Calculations on LuAuAl [F-43m] with MACE-MPA-0 (machine-learned potential) yield a frequency of the lowest Γ-point optical mode (negative values denote imaginary frequencies) of 112.5 cm⁻¹.

With HSEsol, we obtain for BaSrTi2O6 [P4mm, No. 99] a calculated minimum vertical band gap of 3.589 eV. In experiments on BaSrTi2O6 (alloy, Pm-3m), the smallest direct gap is 3.96 eV (film, optical transmittance).

Calculations on In2PSb [R-3m, No. 166] (using the In2AsSb cell parameters) with DFT-PBE yield a calculated E_gap of 0.00 eV.

With PBE+D3(BJ), we obtain for TaMoS4 [P-6m2, No. 187] (biaxial ε∥ = +2%, (0001) plane) a lattice parameter a of 3.291 Å, a c lattice constant of 11.94 Å, a mass density of 6.006 g/cm³, an average nearest-neighbour interatomic distance of 2.448 Å, a shortest Ta nearest-neighbour distance of 2.464 Å and a longest Ta–X distance (X = first-shell neighbor) of 2.464 Å.

Calculations on B2 MnAu [Pm-3m, No. 221] with DFT-r2SCAN yield a magnetic moment per atom of 0.00 μ_B/atom.

Calculations on MnFeAl2 [P4/mmm, No. 123] (-0.5% strain applied along the [100] axis) with DFT-PBEsol yield a magnetic moment per atom of 0.62 μ_B/atom. When unstrained MnFeAl2 (alloy, Pm-3m) is measured, the saturation moment per atom is 0.44 μB (2 K, SQUID).

Calculations on ZrReS4 [P-6m2, No. 187] with rev-vdW-DF2 yield a calculated E_gap of 0.00 eV.

With MACE-MPA-0 (machine-learned potential), we obtain for HfNb5N6 [C2/m] (remark: without LO-TO splitting) a maximum zone-center phonon frequency (no LO-TO splitting) of 587 cm⁻¹.

Calculations on CdMg3S2Se2 [Cmm2, No. 35] (biaxial ε∥ = -0.75%, (001) plane) with DFT-PBE yield a strain energy of 0.451 meV per atom and a mean in-plane normal stress in the tension-positive convention of -0.374 GPa.

Calculations on BaHfCr2O7 [Imma, No. 74] with DFT-r2SCAN yield a volume per atom of 11.9 Å^3/atom.

Calculations on Ba2HfO4 [I4/mmm] with DFT-PBE yield a static dielectric constant ε0 of 30.5.

With DFT-PBE, we obtain for KYGa2Sb2 [Pmm2] (at 3 GPa) a N(E) within ~0.2 eV of EF of 0.341 states/eV per atom.

Calculations on HfVSe4 [Pc, No. 7] ((001) plane strained biaxially by +1.5%, remaining dimensions unchanged) with DFT-PBEsol yield a N(E) within ~0.4 eV of EF of 0.448 states/eV per atom, a spin polarization ratio near the Fermi energy of 72.14 %, a largest local spin magnetic moment μ_spin of 1.361 μB, a strain energy of 5.335 meV per atom and a mean in-plane normal stress in the tension-positive convention of 2.609 GPa.

Calculations on K2Pd3CrO6 [R-3m, No. 166] with DFT-r2SCAN yield a largest local spin magnetic moment μ_spin of 2.770 μB.

Calculations on Zr2Fe3Ge [P63/mmc] (no spin) with DFT-PBE yield a lattice parameter a of 5.048 Å, a c lattice constant of 7.849 Å, a mass density of 8.102 g/cm³ and an average nearest-neighbour interatomic distance of 2.543 Å. When Zr2Fe3Ge (MgZn2 type, P63/mmc) is measured, a = 5.02, c = 8.169 Å.

Calculations on LaCuAl3 [I4mm, No. 107] (using the LaAuAl3 cell parameters) with DFT (LDA) yield a N(E) within ~0.2 eV of EF of 0.309 states/eV per atom.

With DFT-HSE06, we obtain for InBNP [P3m1, No. 156] (biaxial ε∥ = -2.4%, (0001) plane) a calculated E_gap of 0.59 eV.

With DFT-r2SCAN, we obtain for Na2MgC2O6 [R-3] a static dielectric constant ε0 of 6.7.

Calculations on LiPb2O6I [Fm-3m, No. 225] (biaxial ε∥ = -1.5%, (111) plane) with PET-MAD-S 1.6 (machine-learned potential) yield a volume per atom of 12.6 Å^3/atom.

With RPBE, we obtain for PtAu4 [Im-3m] a calculated E_gap of 0.00 eV.

With PET-OMat-S (machine-learned potential), we obtain for Cd3Pb2Se4Te [Cm, No. 8] a volume per atom of 34.8 Å^3/atom.

Calculations on Ge2SbAsTe5 [P3m1, No. 156] (biaxial ε∥ = +0.8%, (0001) plane) with rev-vdW-DF2 yield a calculated E_gap of 0.16 eV.

Calculations on HfGeSi2O8 [I-4m2, No. 119] (biaxial ε∥ = -1%, (110) plane) with DFT-PBEsol yield a directionally averaged hole effective mass (harmonic mean) of 2.039 m_0, a strain energy of 2.276 meV per atom and a mean in-plane normal stress in the tension-positive convention of -3.397 GPa.

Calculations on Ti3NiSi4 [Pm] (-4.5% biaxial strain in the (100) plane, other dimensions held) with MACE-MPA-0 (machine-learned potential) yield a strain energy of 64.22 meV per atom and a mean in-plane normal stress in the tension-positive convention of -18.21 GPa.

With DFT-PBE, we obtain for SnSi9 [R3m, No. 160] an elastic tensor component C44 of 47.35 GPa, a ν_VRH of 0.240, a theoretical Vickers hardness (Hv, empirical model) of 7.506 GPa, an isotropic aggregate VP of 7.162 km s⁻¹, a transverse wave speed cT in a polycrystalline solid of 4.187 km s⁻¹ and a Debye characteristic temperature from elastic data of 495.2 K.

With DFT-r2SCAN, we obtain for B1 InSe a B0 of 58 GPa. When InSe (Fm-3m) is measured, the bulk modulus is 51.2 GPa (rock-salt, high-pressure phase, equation of state extrapolated to zero pressure, powder XRD).

Calculations on HfZrO4 [P-4m2] with DFT-PBE yield a frequency of the lowest Γ-point optical mode (negative values denote imaginary frequencies) of 54.33 cm⁻¹, a one-third of the trace of the high-frequency dielectric tensor of 5.256, a n∞ (orientational average) of 2.293 and a refractive index difference ne − no of -0.139.

Calculations on HfZrCN [P4/mmm, No. 123] with PET-OMat-S (machine-learned potential) yield a frequency of the lowest Γ-point optical mode (negative values denote imaginary frequencies) of 181.6 cm⁻¹.

Calculations on Na2MnTiF8 [I-4, No. 82] with PBE+U yield a magnetic moment per atom of 0.42 μ_B/atom.

With MACE-MPA-0 (machine-learned potential), we obtain for W5GeSi9 [Fmm2] an enthalpy of formation of -0.32 eV atom⁻¹.

Calculations on BaLa2HfO6 [P4/mmm, No. 123] with DFT-PBEsol (remark: without LO-TO splitting) yield a maximum zone-center phonon frequency (no LO-TO splitting) of 613 cm⁻¹.

Calculations on LiPd [P-6m2] (-1.5% biaxial strain in the (10-10) plane) with PET-OMAD-S (machine-learned potential) yield a strain energy of 3.235 meV per atom and a mean in-plane normal stress in the tension-positive convention of -2.597 GPa.